Computed values

cubic strontium zirconium titanium oxide Sr$_{2}$ZrTiO$_{6}$ in Fm-3m, uniaxial strain ∥ [111]: +3% by rigid-ion Morse (force field) → energy relative to the unstrained cell 8.528 meV/atom, uniaxial stress, positive in tension 6.925 GPa
NaNbSe2 in P63/mmc, -2.4% biaxial strain in the (0001) plane by MACE-MPA-0 (machine-learned potential) → energy relative to the unstrained cell 13.88 meV/atom, mean in-plane stress, positive in tension -4.478 GPa
vacancy-ordered double perovskite rubidium hexachlorostannate by DFT-PBE → electron effective mass 0.58 electron masses
rhombohedral calcium nickel iridium oxide Ca$_{3}$NiIrO$_{6}$ in R-3c by DFT-r2SCAN → largest spin moment on one atom 1.580 μB
wurtzite HgS in P63mc by PBE+D3(BJ) → lowest optical phonon at the zone centre (negative if imaginary) 21.44 cm⁻¹
hexagonal vanadium tantalum carbide VTaC$_{2}$ in P-6 by MACE-MPA-0 (machine-learned potential) → bulk modulus 234 GPa
monoclinic magnesium zinc tungsten oxide MgZnW$_{2}$O$_{8}$ in P2, uniaxial strain ∥ [001]: -1.2% by PET-OMAD-S+D3(BJ) (machine-learned potential) → energy relative to the unstrained cell 1.002 meV/atom, uniaxial stress, positive in tension -2.515 GPa
orthorhombic tungsten molybdenum oxide WMoO$_{6}$ in Amm2 by vdW-DF-cx → formation energy -2.22 eV per atom
LiMg2Pt in Fm-3m, +2% biaxial strain in the (111) plane by DFT (LDA) → volume 16.0 Å³ per atom
B1 zirconium nitride by DFT-PBEsol (remark: without LO-TO splitting) → highest zone-center phonon 501 cm⁻¹
marcasite-type RuAs2 in Pnnm by RPBE → lowest optical phonon at the zone centre (negative if imaginary) 123.3 cm⁻¹
Ca2YMn3O8 in P4/mmm by PBE+U → formation energy -2.70 eV per atom
InAlP2 in P-4m2, -0.5% uniaxial strain along [001] by revPBE+D3(BJ) → volume 22.3 Å³ per atom
trigonal tin platinum selenide SnPtSe$_{4}$ in P-3m1, under biaxial strain of -1% in the (0001) plane by rVV10 → volume 24.1 Å³ per atom
hexagonal intermetallic WRh in P-6m2 by SCAN → formation energy -0.05 eV per atom
ilmenite cadmium metastannate, under biaxial strain of -0.5% in the (0001) plane by DFT-PBEsol → electron effective mass 0.17 electron masses
rhombohedral W$_{2}$CSi in R-3m by PET-OMAD-S (machine-learned potential) (remark: without LO-TO splitting) → highest zone-center phonon 770 cm⁻¹
Ir2TlSi2 in P-3m1 by DFT-PBE → density of states at the Fermi level 0.274 states/eV per atom
W2Mo2S7Se in P3m1, -1.5% biaxial strain in the (0001) plane by PBE+D3(BJ) → strain normal to the (0001) plane 0.524 %
pyrochlore bismuth stannate in Fd-3m, uniaxial strain ∥ [001]: -2% by DFT-PBE → hole mass (harmonic mean over directions) 2.958 m_e, energy relative to the unstrained cell 3.654 meV/atom, uniaxial stress, positive in tension -3.922 GPa
trigonal Si$_{2}$CGe in P3m1 by PET-MAD-S 1.6 (machine-learned potential) (remark: doubtful: it includes the strain energy of another functional's geometry) → formation energy 0.28 eV per atom
columbite titanium dioxide, uniaxial strain ∥ [001]: -0.5% by DFT-r2SCAN → volume 10.2 Å³ per atom; vs expt.: unstrained TiO2 (P42/mnm): volume 10.41 Å³/atom (diffraction)
half-Heusler TiNiSi, uniaxial strain ∥ [111]: +0.8% by GW (G0W0 from PBE) → calculated smallest direct gap 2.018 eV
HfZrW2Mo2 in Imm2, +2.25% biaxial strain in the (001) plane by vdW-DF-C09 → volume 18.3 Å³ per atom
tetragonal intermetallic MnCoNi in I4mm by SevenNet-l3i5 (machine-learned potential) (remark: not the ground state) → volume 11.0 Å³ per atom
cubic scandium lanthanum boride Sc$_{3}$LaB in Pm-3m by WC → density of states within about 0.2 eV of the Fermi level 1.435 states/eV per atom, shear modulus (Hill average) 33.16 GPa, Young's modulus (Hill average) 85.29 GPa, elastic constant C11 132.4 GPa, elastic constant C12 33.44 GPa, elastic constant C44 25.24 GPa
monoclinic Al$_{2}$GeSiO$_{7}$ in Cm by DFT-PBEsol → electron effective mass 0.44 electron masses
rhombohedral BiSbS$_{3}$ in R3m by PBE+D3(BJ) → volume 24.5 Å³ per atom
InVO4 in Cmmm by DFT-r2SCAN (remark: doubtful: it includes the strain energy of another functional's geometry) → formation energy -2.10 eV per atom
cubic intermetallic Mg$_{2}$AuAg in Fm-3m, under biaxial strain of -1.5% in the (111) plane by r2SCAN+rVV10 → density of states within about 0.2 eV of the Fermi level 0.244 states/eV per atom, mean Fermi velocity 13.48 10⁵ m/s
monoclinic yttrium tantalum niobium oxide Y$_{2}$TaNbO$_{8}$ in C2 by DFT-PBEsol → hole mass (harmonic mean over directions) 1.820 m_e
WReS4, sheet, +1% uniaxial strain along a shortest lattice vector by DFT (LDA) → work function 4.53 eV